First-principles data

According to r²SCAN+U, FeO3 (I222) has an atomic volume of 13.3 Å³ per atom. At the r²SCAN level, VNb2S4 (Pmma) shows an atomic volume of 17.2 Å³ per atom. According to r²SCAN+rVV10, Bi4Pd3Rh2 (C2/m) has an atomic volume of 20.7 Å³ per atom. At the r²SCAN level, IrPb2CaO6 (P21/c) shows an atomic volume of 13.9 Å³ per atom. At the r²SCAN level, IrMnLa2N4 (P21/m) shows an atomic volume of 15.0 Å³ per atom. At the r²SCAN level, NbO (Pm-3m) shows an atomic volume of 12.5 Å³ per atom. As measured, it has a volume of 12.44 Å³/atom (diffraction). According to r²SCAN+rVV10, ScNiSe (Pnma) has an atomic volume of 15.2 Å³ per atom. According to r²SCAN+U+rVV10, W2NiO7 (Pnna) has an atomic volume of 11.2 Å³ per atom.